Computed values

pyrite-type GeN₂
functional: DFT-r2SCAN
ρ_calc: 6.53 g cm⁻³
energy above the lowest-energy combination of other phases: 325 meV per atom
E_coh per atom: 4.29 eV per atom

AgZn2InS4 (I-42m)
functional: HSE06 with spin-orbit coupling where it matters, at 300 K
conduction-band DOS effective mass from HSE06: 0.19 mₑ

YRe₂SiC (Cmcm, no. 63)
functional: DFT-r2SCAN
ρ_calc: 10.75 g cm⁻³
energy above the lowest-energy combination of other phases: -29 meV per atom
E_coh per atom: 6.84 eV per atom
density of states at the Fermi energy: 0.43 per eV per atom

Na2ZnGe (Cmcm)
functional: r2SCAN+rVV10
V/N: 22.5 Å³/atom
observed: volume = 23.45 Å³/atom (167 K, diffraction)